Simulation summary

Cu3 Mo4 O12 in No. 204 | HSE06 (remark: doubtful: it includes the strain energy of another functional's geometry) | enthalpy of formation: -1.50 eV per atom
Cu1 O6 V2 in No. 2 | optB86b-vdW+U | net magnetic moment μ: 0.11 μ_B/atom
Ba2 Cd4 In1 Si3 in No. 115 | HISS | calculated band-gap energy: 0.00 eV
YFeCo in Imma | GAM | N(E) within ~0.2 eV of E_F: 0.794 states/eV per atom | spin polarisation in the vicinity of the Fermi level: -48.97 % | largest atomic spin magnetic moment: 2.638 μB
Ge2 La3 Pt2 in No. 71 | r2SCAN | enthalpy of formation: -1.09 eV per atom
Cd5 Mg1 S1 Se5 in No. 156 | GLLB-SC | reciprocal of the direction-averaged inverse hole effective mass: 0.378 m0
Al1 Mo1 in No. 141 | SCAN+rVV10 | N(E) within ~0.4 eV of E_F: 0.344 states/eV per atom | ΔE (vs. C2/m phase): -64.67 meV per atom
Hg3 Mn1 Se4 in No. 215, +1% biaxial strain in the (111) plane | AM05+SOC | N(E) within ~0.2 eV of E_F: 0.051 states/eV per atom | largest atomic spin magnetic moment: 4.140 μB | largest orbital moment magnitude on any atom: 0.013 μB
Cu2 S1 Te1 in No. 160, at 3 GPa | MACE-MPA-0 (machine-learned potential) | V/N: 20.4 Å³/atom
Nb5 Ru1 in No. 123, +2% biaxial strain in the (001) plane | HSE06 | calculated band-gap energy: 0.00 eV
Al4 Co1 Ni2 Ru1 in No. 38 | PBEsol | N(E) within ~0.2 eV of E_F: 0.476 states/eV per atom | spin polarisation in the vicinity of the Fermi level: 1.76 % | largest atomic spin magnetic moment: 0.315 μB
In1 Ru4 Sc5 in No. 123 | PBEsol | enthalpy of formation: -0.55 eV per atom
Cu1 Ta2 Ti1 in No. 99 | MS-B86bl | N(E) within ~0.2 eV of E_F: 0.944 states/eV per atom | avg. Fermi velocity v_F: 3.670 10⁵ m/s
C14H12N2O4 in No. 2 | BEEF-vdW (remark: doubtful: it includes the strain energy of another functional's geometry) | enthalpy of formation: -0.28 eV per atom
O10 Pb4 Zr3 in No. 139 | SCAN+rVV10 | calculated band-gap energy: 2.40 eV
Mg1 Mo5 Se8 in No. 216 | PBEsol | enthalpy of formation: -0.29 eV per atom
TiAlO3 in Pnma, +4.5% biaxial strain in the (001) plane, other dimensions held | r2SCAN | largest atomic spin magnetic moment: 0.932 μB | optical transition energy (median): 2.429 eV | ΔE vs. the undeformed cell: 55.23 meV per atom | average in-plane normal stress (+ tensile, − compressive): 15.81 GPa
BaGe2 in I4/mmm | PBEsol | V/N: 25.1 Å³/atom; vs measured: BaGe2 (I41/amd): volume = 27.93 Å³/atom (diffraction)
In2 Se1 Te1 in No. 187 | HSEsol | calculated minimum direct energy gap: 0.591 eV
Zn2In2S2Se3 in P-3m1 | PET-MAD-S 1.6+D3(BJ) (machine-learned potential) | lowest ω_opt(Γ) (< 0 if imaginary): -80.35 1/cm
Fe1 O6 Pb2 Ta1 in No. 123, -3.6% biaxial strain in the (110) plane, other dimensions held | OFR2 (remark: not the ground state) | calculated band-gap energy: 0.00 eV
Hf1 Mn1 Pd1 in No. 107 | TM (remark: doubtful: it includes the strain energy of another functional's geometry) | enthalpy of formation: -0.32 eV per atom
HfZrTi2Ni4Si4 in Cm | r2SCAN | minimum distance from Zr to its nearest neighbors: 2.698 Å | longest Zr–neighbour distance in the first coordination sphere: 3.390 Å
Au1 Ca6 Pt2 in No. 162 | PET-OMat-S (machine-learned potential) | V/N: 32.9 Å³/atom
Hg5Al2 in C2/c | AM05 | calculated band-gap energy: 0.00 eV
Ge1 O2 Sr2 Te2 in No. 12 | B3PW91 | calculated minimum direct energy gap: 1.860 eV
Cu5 Ni5 Pt1 W1 in No. 8, at 5 GPa | r2SCAN | cell parameter a: 10.95 Å | b lattice parameter: 3.638 Å | unit cell dimension c: 6.914 Å | calculated density: 11.94 g/cm3 | mean NN distance: 2.464 Å | minimum distance from Pt to its nearest neighbors: 2.539 Å
Ge2 Nb1 Ni2 in No. 139 | PET-OMat-S (machine-learned potential) | lowest ω_opt(Γ) (< 0 if imaginary): 130.4 1/cm
MoIrCu4 in F-43m | rSCAN | N(E) within ~0.2 eV of E_F: 0.751 states/eV per atom
chalcopyrite AgGaS2, +3% uniaxial strain along [100] | WC | calculated band-gap energy: 0.96 eV; vs measured: unstrained AgGaS2 (chalcopyrite, I-42d): band gap = 2.75 eV
Cl2 O2 Sr2 Zn1 in No. 12 | DD-r2SCANH | calculated band-gap energy: 6.81 eV; vs measured: Cl2 O2 Sr2 Zn1 (I4/mmm): band gap = 3.66 eV (powder, 295 K, diffuse reflectance)
Sc6Ru3Pd2 in Immm | r2SCAN | calculated density: 6.584 g/cm3 | mean NN distance: 2.766 Å | cell parameter a: 4.574 Å | b lattice parameter: 6.350 Å | unit cell dimension c: 13.65 Å | mean distance d_avg of the 8 nearest atoms from the Pd site: 2.804 Å